DFT results

We ran RPBE on the neutral Fᵢ defect in Ge₃N₄ [I4̄3d, cubic] (28 atoms/cell) and found that its total spin magnetic moment of the cell is 0.999 μB and its maximum local spin moment is 0.050 μB. We ran DFT-PBE on the (100) surface of Ti₂BC [P2₁/m, monoclinic] (film 13.1 angstroms in thickness) and found that its workfunction is 3.1 eV. We ran DFT-PBEsol on the niobium aluminum carbide Nb₃AlC₂ [P6₃/mmc, hexagonal] and found that its electronic DOS in a window of about ±0.4 eV centered on the Fermi energy is 0.284 states/eV per atom. When Ge₃C [P3m1, trigonal] is calculated with GFN1-xTB (tight binding), the average volume per atom is 18 A^3/atom. When the (100) surface of indium oxide In₂O₃ [C2/m, monoclinic] (film 6.4 angstroms in thickness) is calculated with DFT (LDA), the ionization potential is 6.7 eV. Experiment gives In2O3 (Ia-3) an ionisation energy of 8.15 eV. When the (001) surface of tungsten germanide WGe₂ [I4/mmm, tetragonal] (film 12.3 angstroms in thickness) is calculated with DFT-PBE, the workfunction is 4.3 eV. When zinc blende InSb is calculated with DFT-r2SCAN, the average volume per atom is 35 A^3/atom. When it is measured, the volume is 33.85 Å³/atom (diffraction). We ran DFT-PBEsol on In4O3Te3 [Cm] and found that its average volume per atom is 23 A^3/atom.